Calculated properties

compound; space group; case; theory; remark; result; measured
CaBi2TiO6; R3; -; hybrid DFT (HSE06); -; calculated band gap 4.2 eV; -
Sn6Ge5Si5; P3m1; (0001)-plane biaxial strain: +2%; PET-OMat-S+D3(BJ) (machine-learned potential); -; "ΔE vs. the undeformed cell 7.195 meV atom⁻¹; average in-plane normal stress (+ tensile, − compressive) 2.094 GPa"; -
LiYbMn2P2; P-3m1; -; DFT (PBEsol); "not the ground state; doubtful"; V/N 13 Å3/atom; -
CCdTS; Ama2; -; WC; -; DOS within ~0.4 eV of EF 0.331 states/eV per atom; -
X2-yttrium monosilicate; C2/c; (001) in-plane biaxial strain of +2%, no out-of-plane cell relaxation; hybrid DFT (HSE06); -; calculated Eg (direct) 6.339 eV; unstrained Y2SiO5 (C2/c): optical gap = 6.69 eV (8 K)
Pd2CuIn; P4/mmm; (110)-plane biaxial strain: -2%; WC; -; "DOS within ~0.2 eV of EF 0.212 states/eV per atom; average band velocity magnitude at EF 6.199 10⁵ m/s"; -
TaIrNi2; P4/mmm; -; OFR2; -; ΔEf -0.5 eV/atom; -
CsHgTlCl6; P312; -; DFT (PBEsol); -; ΔEf -1.0 eV/atom; -
C6H8O4; P1; (010)-plane biaxial strain: +3.6%; HSE06+D3; -; calculated Eg (direct) 5.184 eV; -
carbon disulphide; Pbcn; at a pressure of 2 GPa; HSE06+D3; -; CBM effective mass 1.01 m0; -
Nb3TiSi2Sn2; P-6m2; -; SCAN; -; DOS within ~0.4 eV of EF 0.504 states/eV per atom; -
CuNb2Sb3; P-4m2; -; DFT (PBEsol); -; "DOS within ~0.2 eV of EF 0.577 states/eV per atom; arithmetic mean of the Voigt and Reuss shear moduli 82.35 GPa; Hill-averaged Young's modulus 205.4 GPa; elastic tensor component C11 207.4 GPa; elastic tensor component C12 106.6 GPa; elastic tensor component C13 85.97 GPa"; -
Ta2MnPd9; I4/mmm; -1.2% uniaxial strain along [100]; DFT (PBEsol); not the ground state; "DOS within ~0.4 eV of EF 0.513 states/eV per atom; spin polarisation in the vicinity of the Fermi level 5.25 %; largest local magnetic moment (spin contribution) 4.183 Bohr magnetons; ΔE vs. the undeformed cell 1.920 meV atom⁻¹; tension-positive uniaxial stress -3.489 GPa"; -
Pd2NCl; P-6m2; -; rev-vdW-DF2; -; ΔEf 0.7 eV/atom; -
WTaS4; P-6m2; -; r2SCAN+D3(BJ); -; lowest ω_opt(Γ) (< 0 if imaginary) 23.11 1/cm; -
Be4Hg3S6Se; R3m; -; DFT (PBEsol); -; ΔEf -0.5 eV/atom; -
C13H9BrN2O2S; P21/c; -; DFT (LDA); -; calculated Eg (direct) 1.786 eV; -
VNi; Pm-3m; -; DFT (LDA); doubtful; V/N 12 Å3/atom; -
CoPt3Al12; P4/mmm; (001)-plane biaxial strain: -2.25%; DFT (PBEsol); -; V/N 14 Å3/atom; -
Ti4C3; R-3m; -; DFT (PBEsol); -; "DOS within ~0.2 eV of EF 0.394 states/eV per atom; arithmetic mean of the Voigt and Reuss shear moduli 111.0 GPa; Hill-averaged Young's modulus 277.4 GPa; elastic tensor component C11 432.6 GPa; elastic tensor component C12 91.26 GPa; elastic tensor component C13 71.99 GPa"; -
Hf2CoPd3Ge3; Amm2; -; DFT (r2SCAN); doubtful: it includes the strain energy of another functional's geometry; ΔEf -0.5 eV/atom; -
RbYbSe2; P63/mmc; in the unit cell of KYbSe2; DFT (r2SCAN); 4f levels left out; calculated band gap 2.4 eV; -
ZnAl4As4S; R3m; -3.6% biaxial strain in the (0001) plane; M05; -; calculated Eg (direct) 3.071 eV; -
CoAg; P3m1; in the unit cell of CoCu; DFT (PBEsol); -; M_orb for the most magnetic atomic species 0.063 Bohr magnetons; -